When Ca2OTe (space group P4/nmm, tetragonal) is calculated with r²SCAN shifted to the HSE06 gap, the static refractive index n(0) is 2.25, the electronic part of the relative permittivity (εel) is 5.06, the n at 589 nm is 2.37, the long-wavelength refractive-index anisotropy is 0.088, the birefringence Δn at 589 nm is 0.125 and the Abbe number is 13.
We ran r²SCAN shifted to the HSE06 gap+SOC on Ca2ZnBiSb (space group Pmmn, orthorhombic) and found that its static refractive index n(0) is 4.05, its electronic part of the relative permittivity (εel) is 16.4, its n at 589 nm is 4.30, its long-wavelength refractive-index anisotropy is 1.029, its birefringence Δn at 589 nm is 0.451 and its absorption threshold for vertical transitions at α = 1 μm⁻¹ is 0.37 eV.
When alpha-cristobalite silica is calculated with r²SCAN shifted to the HSE06 gap, the static refractive index n(0) is 1.47, the electronic part of the relative permittivity (εel) is 2.16, the n at 589 nm is 1.48, the long-wavelength refractive-index anisotropy is 0.006, the birefringence Δn at 589 nm is 0.006 and the Abbe number is 91. In the lab, it shows a refractive index of 1.49 (cristobalite, at 589 nm, average index), an electronic permittivity of 2.2 (along c) and a size of the birefringence of 0.003 (α-cristobalite, single crystal, average value for the natural mineral).
We ran r²SCAN+U shifted to the HSE06 gap on Sr3NiScO6 (space group C2/c, monoclinic) and found that its static refractive index n(0) is 2.04, its electronic part of the relative permittivity (εel) is 4.16, its n at 589 nm is 2.15, its long-wavelength refractive-index anisotropy is 0.216, its birefringence Δn at 589 nm is 0.327 and its absorption threshold for vertical transitions at α = 1 μm⁻¹ is 2.38 eV.
When K6CdO4 (space group P63mc, hexagonal) is calculated with r²SCAN shifted to the HSE06 gap, the static refractive index n(0) is 1.76, the electronic part of the relative permittivity (εel) is 3.08, the n at 589 nm is 1.82, the long-wavelength refractive-index anisotropy is 0.004, the birefringence Δn at 589 nm is 0.009 and the Abbe number is 13.
When HfP2S8 (space group P-4n2, tetragonal) is calculated with r²SCAN+rVV10 shifted to the HSE06 gap, the static refractive index n(0) is 2.31, the electronic part of the relative permittivity (εel) is 5.33, the n at 589 nm is 2.44, the long-wavelength refractive-index anisotropy is 0.119, the birefringence Δn at 589 nm is 0.150 and the absorption threshold for vertical transitions at α = 1 μm⁻¹ is 2.94 eV.
When Li4FeRuO6 (space group C2, monoclinic) is calculated with r²SCAN+U shifted to the HSE06 gap, the static refractive index n(0) is 2.29, the electronic part of the relative permittivity (εel) is 5.25, the n at 589 nm is 2.51, the long-wavelength refractive-index anisotropy is 0.191, the birefringence Δn at 589 nm is 0.308 and the absorption threshold for vertical transitions at α = 1 μm⁻¹ is 2.54 eV.
When SrLa3Mn3CrO12 (space group R3, rhombohedral) is calculated with r²SCAN+U shifted to the HSE06 gap, the static refractive index n(0) is 3.00, the electronic part of the relative permittivity (εel) is 8.98, the n at 589 nm is 1.93, the long-wavelength refractive-index anisotropy is 0.206, the birefringence Δn at 589 nm is 0.781 and the absorption threshold for vertical transitions at α = 1 μm⁻¹ is 1.17 eV.
We ran r²SCAN shifted to the HSE06 gap on Ba2CmTaO6 (space group R-3, rhombohedral) and found that its static refractive index n(0) is 2.04, its electronic part of the relative permittivity (εel) is 4.16, its n at 589 nm is 2.08, its long-wavelength refractive-index anisotropy is 0.017, its birefringence Δn at 589 nm is 0.019 and its Abbe number is 34.
We ran r²SCAN shifted to the HSE06 gap on Ca4GeS5 (space group I4, tetragonal) and found that its static refractive index n(0) is 2.39, its electronic part of the relative permittivity (εel) is 5.73, its n at 589 nm is 2.55, its long-wavelength refractive-index anisotropy is 0.004, its birefringence Δn at 589 nm is 0.025 and its Abbe number is 11.
When ZnMoO4 (space group C2/m) is calculated with r²SCAN shifted to the HSE06 gap, the static refractive index n(0) is 2.04, the electronic part of the relative permittivity (εel) is 4.15, the n at 589 nm is 2.09, the long-wavelength refractive-index anisotropy is 0.018, the birefringence Δn at 589 nm is 0.020 and the Abbe number is 28.
We ran r²SCAN+rVV10 shifted to the HSE06 gap on RbAg2BiCl6 (space group R3, rhombohedral) and found that its static refractive index n(0) is 1.92, its electronic part of the relative permittivity (εel) is 3.70, its n at 589 nm is 1.98, its long-wavelength refractive-index anisotropy is 0.017, its birefringence Δn at 589 nm is 0.021 and its Abbe number is 23.
We ran r²SCAN+rVV10 shifted to the HSE06 gap on TaOF3 (space group P42/mnm) and found that its static refractive index n(0) is 1.75, its electronic part of the relative permittivity (εel) is 3.08, its n at 589 nm is 1.78, its long-wavelength refractive-index anisotropy is 0.318, its birefringence Δn at 589 nm is 0.355 and its Abbe number is 37.
We ran r²SCAN shifted to the HSE06 gap on Bi3B7O12 (space group P-1, triclinic) and found that its static refractive index n(0) is 2.48, its electronic part of the relative permittivity (εel) is 6.13, its n at 589 nm is 3.49, its long-wavelength refractive-index anisotropy is 0.924, its birefringence Δn at 589 nm is 2.893 and its absorption threshold for vertical transitions at α = 1 μm⁻¹ is 1.38 eV.
We ran r²SCAN+rVV10 shifted to the HSE06 gap on BiCuP2Se6 (space group R-3, rhombohedral) and found that its static refractive index n(0) is 3.01, its electronic part of the relative permittivity (εel) is 9.08, its n at 589 nm is 3.47, its long-wavelength refractive-index anisotropy is 0.479, its birefringence Δn at 589 nm is 0.660 and its absorption threshold for vertical transitions at α = 1 μm⁻¹ is 2.33 eV.
When Na2ZnNiF6 (space group P21/c, monoclinic) is calculated with r²SCAN+U shifted to the HSE06 gap, the static refractive index n(0) is 1.46, the electronic part of the relative permittivity (εel) is 2.13, the n at 589 nm is 1.47, the long-wavelength refractive-index anisotropy is 0.001, the birefringence Δn at 589 nm is 0.001 and the Abbe number is 78.
We ran r²SCAN+rVV10 shifted to the HSE06 gap on Sr2P7Cl (space group C2/c, monoclinic) and found that its static refractive index n(0) is 2.62, its electronic part of the relative permittivity (εel) is 6.89, its n at 589 nm is 2.87, its long-wavelength refractive-index anisotropy is 0.064, its birefringence Δn at 589 nm is 0.105 and its absorption threshold for vertical transitions at α = 1 μm⁻¹ is 2.70 eV.
When CsAgGa2Br8 (space group P-3, trigonal) is calculated with r²SCAN+rVV10 shifted to the HSE06 gap, the static refractive index n(0) is 1.88, the electronic part of the relative permittivity (εel) is 3.55, the n at 589 nm is 1.93, the long-wavelength refractive-index anisotropy is 0.013, the birefringence Δn at 589 nm is 0.014 and the Abbe number is 27.
When KTcH2F8 (space group P-1) is calculated with r²SCAN+rVV10 shifted to the HSE06 gap, the static refractive index n(0) is 1.55, the electronic part of the relative permittivity (εel) is 2.42, the n at 589 nm is 1.64, the long-wavelength refractive-index anisotropy is 0.121, the birefringence Δn at 589 nm is 0.238 and the absorption threshold for vertical transitions at α = 1 μm⁻¹ is 2.40 eV.
We ran r²SCAN shifted to the HSE06 gap on RbKGa2F8 (space group I-4) and found that its static refractive index n(0) is 1.39, its electronic part of the relative permittivity (εel) is 1.94, its n at 589 nm is 1.40, its long-wavelength refractive-index anisotropy is 0.004, its birefringence Δn at 589 nm is 0.004 and its Abbe number is 96.
When Sr2UNpO6 (space group P21/c, monoclinic) is calculated with r²SCAN+U shifted to the HSE06 gap, the static refractive index n(0) is 2.05, the electronic part of the relative permittivity (εel) is 4.19, the n at 589 nm is 2.16, the long-wavelength refractive-index anisotropy is 0.024, the birefringence Δn at 589 nm is 0.027 and the absorption threshold for vertical transitions at α = 1 μm⁻¹ is 2.42 eV.
When RbNaPbF6 (space group P312, trigonal) is calculated with r²SCAN shifted to the HSE06 gap, the static refractive index n(0) is 1.42, the electronic part of the relative permittivity (εel) is 2.01, the n at 589 nm is 1.43, the long-wavelength refractive-index anisotropy is 0.011, the birefringence Δn at 589 nm is 0.012 and the Abbe number is 49.
We ran r²SCAN+U shifted to the HSE06 gap on Ti5V(PO4)6 (space group P1, triclinic) and found that its static refractive index n(0) is 2.00, its electronic part of the relative permittivity (εel) is 3.98, its n at 589 nm is 1.61, its long-wavelength refractive-index anisotropy is 0.592, its birefringence Δn at 589 nm is 0.756 and its absorption threshold for vertical transitions at α = 1 μm⁻¹ is 1.45 eV.
We ran r²SCAN+rVV10 shifted to the HSE06 gap on K2AuSbCl6 (space group P1, triclinic) and found that its static refractive index n(0) is 1.88, its electronic part of the relative permittivity (εel) is 3.54, its n at 589 nm is 1.95, its long-wavelength refractive-index anisotropy is 0.119, its birefringence Δn at 589 nm is 0.132 and its Abbe number is 18.
We ran r²SCAN+U+rVV10 shifted to the HSE06 gap on RbMnBr2F (space group P4/mmm, tetragonal) and found that its static refractive index n(0) is 1.78, its electronic part of the relative permittivity (εel) is 3.16, its n at 589 nm is 1.81, its long-wavelength refractive-index anisotropy is 0.122, its birefringence Δn at 589 nm is 0.137 and its Abbe number is 34.
When FrPaO3 (space group Pm-3m) is calculated with r²SCAN shifted to the HSE06 gap, the static refractive index n(0) is 2.07, the electronic part of the relative permittivity (εel) is 4.28, the n at 589 nm is 2.11, the Abbe number is 33, the absorption threshold for vertical transitions at α = 1 μm⁻¹ is 5.04 eV and the calculated energy difference ΔE (absorption onset minus band gap) is 0.54 eV.
We ran r²SCAN shifted to the HSE06 gap+SOC on CsLi2SbI6 (space group R-3) and found that its static refractive index n(0) is 2.13, its electronic part of the relative permittivity (εel) is 4.55, its n at 589 nm is 2.34, its long-wavelength refractive-index anisotropy is 0.068, its birefringence Δn at 589 nm is 0.111 and its Abbe number is 5.8.
We ran r²SCAN+U+rVV10 shifted to the HSE06 gap on NaPbVCl6 (space group P312) and found that its static refractive index n(0) is 1.90, its electronic part of the relative permittivity (εel) is 3.63, its n at 589 nm is 1.97, its long-wavelength refractive-index anisotropy is 0.002, its birefringence Δn at 589 nm is 0.004 and its Abbe number is 18.
We ran r²SCAN shifted to the HSE06 gap+SOC on Ba3SnS4 (space group Pm-3m, cubic) and found that its static refractive index n(0) is 2.74, its electronic part of the relative permittivity (εel) is 7.52, its n at 589 nm is 3.33, its absorption threshold for vertical transitions at α = 1 μm⁻¹ is 1.26 eV, its calculated energy difference ΔE (absorption onset minus band gap) is 0.18 eV and its absorption threshold for vertical transitions at α = 10 μm⁻¹ is 1.93 eV.
We ran r²SCAN shifted to the HSE06 gap on MnInAlS4 (space group I-4, tetragonal) and found that its static refractive index n(0) is 2.24, its electronic part of the relative permittivity (εel) is 5.04, its n at 589 nm is 2.35, its long-wavelength refractive-index anisotropy is 0.018, its birefringence Δn at 589 nm is 0.022 and its Abbe number is 16.
We ran r²SCAN shifted to the HSE06 gap on LiPdInF6 (space group P42nm, tetragonal) and found that its static refractive index n(0) is 1.56, its electronic part of the relative permittivity (εel) is 2.42, its n at 589 nm is 1.57, its long-wavelength refractive-index anisotropy is 0.029, its birefringence Δn at 589 nm is 0.028 and its Abbe number is 43.
When CsLuP2Se7 (space group C2) is calculated with r²SCAN+rVV10 shifted to the HSE06 gap, the static refractive index n(0) is 2.39, the electronic part of the relative permittivity (εel) is 5.70, the n at 589 nm is 2.60, the long-wavelength refractive-index anisotropy is 0.093, the birefringence Δn at 589 nm is 0.173 and the absorption threshold for vertical transitions at α = 1 μm⁻¹ is 2.52 eV.